Formula & Symmetry & Case & experimental value & Functional & Remark & Result \\
\hline
4H-silicon carbide & - & - & SiC (R3m): volume = 10.33 Å³/atom (diffraction) & LAK & - & atomic volume 10.4 Å³/atom \\
polar orthorhombic hafnia & Pca2₁, #29 & +0.8% uniaxial strain parallel to [100] & unstrained HfO2 (P21/c): highest zone-centre phonon = 773 cm⁻¹ (Raman scattering) & DFT-PBEsol & without LO-TO splitting & ω_max(Γ) 724 cm-1 \\